{"formula": "C4H20B4Cl2N2O6", "sg": "P-1, no. 2", "case": "P = 3 GPa", "xc": "r2SCAN+D3(BJ)", "volume per atom [Å³ per atom]": 7.9}
{"formula": "AuCuPt2Mn4", "sg": "C222, no. 21", "xc": "SevenNet-l3i5 (machine-learned potential)", "volume per atom [Å³ per atom]": 14.5}
{"formula": "TaS2", "sg": "R-3m, no. 166", "case": "[11-20] axis strained uniaxially by +2.4%", "measured": "unstrained TaS2 (Fmm2): volume 35.06 Å³/atom (diffraction)", "xc": "r2SCAN+D3(BJ)", "volume per atom [Å³ per atom]": 19.8}
{"formula": "AlCuAgPt", "sg": "Pmmm, no. 47", "case": "under biaxial strain of -0.8% in the (001) plane", "xc": "EAM (force field)", "remark": "doubtful: it relaxed to a cell whose proportions differ from the given one's by over 8%", "volume per atom [Å³ per atom]": 14.5}
{"formula": "C5H4N2O2", "sg": "P21/m, no. 11", "case": "[010] axis strained uniaxially by -1%", "measured": "unstrained C5H4N2O2 (P21/m): volume 10.17 Å³/atom (293 K, diffraction)", "xc": "r2SCAN+D3(BJ)-ATM", "volume per atom [Å³ per atom]": 9.5}
{"formula": "Al2Ga4PSb5", "sg": "P3m1, no. 156", "case": "[1-100] axis strained uniaxially by +0.75%", "xc": "r²SCAN", "volume per atom [Å³ per atom]": 27.6}
{"formula": "Sn3SeTe2", "sg": "P3m1", "case": "P3m1 order with 33% unlike pairs", "xc": "SOGGA", "volume per atom [Å³ per atom]": 28.8}
{"formula": "NaBaCoH6", "sg": "F-43m", "xc": "GGA-PBEsol", "volume per atom [Å³ per atom]": 11.8}
{"formula": "NiBa4", "sg": "Fdd2, no. 43", "case": "under biaxial strain of +1% in the (001) plane", "xc": "r²SCAN", "volume per atom [Å³ per atom]": 52.4}
{"formula": "WV2Si6", "sg": "C222, no. 21", "case": "[001] axis strained uniaxially by +1%", "xc": "HSE", "volume per atom [Å³ per atom]": 12.8}
{"formula": "C6H9N3S2", "sg": "P21, no. 4", "xc": "r2SCAN+D3(BJ)", "volume per atom [Å³ per atom]": 11.3}
{"formula": "CuAu-ordered Ga2PAs", "sg": "P-4m2, no. 115", "case": "under biaxial strain of -2% in the (001) plane", "xc": "GFN1-xTB (tight binding)", "volume per atom [Å³ per atom]": 22.7}